{"formula": "BiSb3Se2Te4", "sg": "Cm", "case": "2D slab, thickness 1 layer", "xc": "r2SCAN+D3(BJ)", "electron affinity χ [eV]": 4.28}
{"formula": "HfTiO4", "sg": "Cmmm", "xc": "SevenNet-0+D3(BJ) (machine-learned potential)", "cell volume per atom [Å³ per atom]": 11.5}
{"formula": "Sb2SSeTe", "sg": "R3m", "case": "2D slab, thickness 1 layer", "xc": "LDA", "effective mass of electrons [m0]": 0.10}
{"formula": "WMoRu6", "sg": "P-6m2", "case": "neutral Ru monovacancy (VRu) (site 2 of 2), 24-site supercell, all Δμ = 0 relative to the elemental phases", "xc": "RPBE", "remark": "doubtful: it includes the strain energy of another functional's geometry", "formation energy E_f [eV]": 2.61}
{"formula": "InGa2AlSb4", "sg": "Cm", "xc": "SevenNet-l3i5 (machine-learned potential)", "cell volume per atom [Å³ per atom]": 31.4}
{"formula": "SbVSe4", "sg": "P2/m", "case": "sheet, 1 layer", "xc": "optB86b-vdW", "DOS near EF (about ±0.2 eV) [states/eV per atom]": 0.686, "highest spin moment of any atom [μB]": 0.960}
{"formula": "ZrTa5C6", "sg": "P-3m1", "case": "Ta-site Sc (ScTa) (site 3 of 3), 20% Sc doping", "xc": "r²SCAN", "DOS near EF (about ±0.4 eV) [states/eV per atom]": 0.246}
{"formula": "Ta4SiC3", "sg": "Pm-3m", "xc": "PBE", "K0 [GPa]": 258}
{"formula": "zinc-blende CdS", "sg": "F-43m", "xc": "PET-OMat-S+D3(BJ) (machine-learned potential)", "cell volume per atom [Å³ per atom]": 25.2, "experiment": "volume 24.81 Å³/atom (diffraction)"}
{"formula": "Al2GaNP2", "sg": "P3m1", "case": "(11-20) surface, 7.3 Å film", "xc": "HSE03", "ionization potential [eV]": 5.98}
{"formula": "HfPtSi", "sg": "Pnma", "case": "In substituting for Si, 1 in 8", "xc": "PBE", "ΔE_sub [eV]": 2.32}
{"formula": "MgCdZn2Te4", "sg": "Cm", "xc": "PBE+D3(BJ)", "computed bandgap [eV]": 1.06}